| compound | space group | system | method | remark | result | lab value |
|---|---|---|---|---|---|---|
| Ru2Cu2Co | Immm | - | PET-OMat-S (machine-learned potential) | - | K_0 195 GPa | - |
| CdZnHgSe3 | Cc, No. 9 | +2% strain along the [010] axis, no transverse cell relaxation | HSE06 hybrid DFT | without LO-TO splitting | highest phonon wavenumber at q = 0 (without LO–TO splitting) 195 cm^-1 | - |
| LiAgAl2TeSe3 | Cm | - | DFT (PBEsol) | - | Voigt–Reuss–Hill shear modulus 16.97 GPa; E_Hill 45.37 GPa; highest Gamma-point phonon wavenumber of the calculated cell 394.5 cm^-1; LiAgAl2Se4–LiAgAl2Te4 mixing energy (I-42m endmembers as reference) 7.615 meV atom⁻¹; Hill-averaged Poisson ratio 0.337; polycrystalline longitudinal sound velocity 3.922 km/s | - |
| AcRbSeTe | R3m, No. 160 | in the KAcSeTe lattice | r2SCAN meta-GGA | - | theoretical direct band gap 2.680 eV | - |
| TaNb2MoCo2 | Fmm2 | - | r2SCAN meta-GGA | - | resistivity ρ at 300 K 64 micro-ohm cm | - |
| Sn5SSe3Te | R3m | - | PET-OMat-S (machine-learned potential) | without LO-TO splitting | highest phonon wavenumber at q = 0 (without LO–TO splitting) 199 cm^-1 | - |
| Sc3Sb2S | P-3m1, No. 164 | - | DFT (PBEsol) | - | cell volume per atom 22 Å³ per atom | - |
| β-HfNBr | - | - | r2SCAN+D3(BJ) | - | theoretical electronic band gap 2.1 eV | - |
| Ga2BAlN3P | Pm, No. 6 | - | TASK | - | electron effective mass 0.27 m0 | - |
| montroydite (HgO) | - | (001) in-plane biaxial strain of -2% | rVV10 | - | theoretical direct band gap 1.385 eV | - |
| Sr2Mg2SiGe | Pmc21 | - | r2SCAN meta-GGA | doubtful: the gap is so narrow that the bands may be inverted | electron effective mass 0.32 m0 | - |
| Mo3NbTa | R3m, No. 160 | - | DFT (PBEsol) | - | DOS near E_F (about ±0.2 eV) 0.536 states/eV per atom; Voigt–Reuss–Hill shear modulus 100.8 GPa; E_Hill 266.1 GPa; elastic constant C11 381.9 GPa; elastic constant C12 171.4 GPa; elastic constant C13 193.6 GPa | - |
| GaInAlBSb2As2 | Pm, No. 6 | - | DFT (PBEsol) | - | ΔH_f 0.0 eV atom⁻¹ | - |
| V2S5 | P2_1/m, No. 11 | biaxially strained by +1% in the (001) plane, cell otherwise fixed | TPSSh | - | theoretical direct band gap 0.422 eV | - |
| AlZnCa | Imma, No. 74 | - | DFT (PBEsol) | - | K_0 57 GPa | - |
| hexagonal diamond Si | P63/mmc | +4.5% shear strain between [1-100] and [0001] | HSE06 hybrid DFT | without LO-TO splitting | highest phonon wavenumber at q = 0 (without LO–TO splitting) 524 cm^-1 | unstrained Si (4-layer polytype, P63/mmc): highest zone-centre phonon = 516 cm⁻¹ (powder, Raman at room temperature) |
| RbHS | Cmcm, No. 63 | - | M06-SX | - | theoretical direct band gap 4.209 eV | - |
| In3P2As | Imm2, No. 44 | - | PET-OMAD-S (machine-learned potential) | without LO-TO splitting | highest phonon wavenumber at q = 0 (without LO–TO splitting) 324 cm^-1 | - |
| Au2As | Fm-3m, No. 225 | - | MACE-MPA-0 (machine-learned potential) | without LO-TO splitting | highest phonon wavenumber at q = 0 (without LO–TO splitting) 77 cm^-1 | - |
| Zn2Pd3Cd3 | Immm, No. 71 | - | DFT (PBEsol) | - | theoretical electronic band gap 0.0 eV | - |
| ZnIr3 | Pmmm, No. 47 | - | BEEF-vdW | - | DOS near E_F (about ±0.2 eV) 0.916 states/eV per atom; ⟨v_F⟩ 3.480 10⁵ m/s; Drude plasma energy ħω_p averaged over directions 5.332 eV; directionally averaged resistivity–mean free path product 8.125 10⁻¹⁶ Ω m² | - |
| CdMnSe2 | R-3m, No. 166 | - | PBEsol+DMFT | - | highest long-lived on-site d-electron moment in the paramagnetic (PM) phase 3.312 Bohr magnetons; max. instantaneous d moment 3.546 Bohr magnetons | - |
| Ga3InTe3S | P3m1, No. 156 | (0001) in-plane biaxial strain of -1% | PBEsol+D3(BJ) | - | theoretical electronic band gap 0.7 eV | - |
| WCr3Sb8 | P422, No. 89 | - | PBEsol+DMFT | - | theoretical electronic band gap 0.0 eV | - |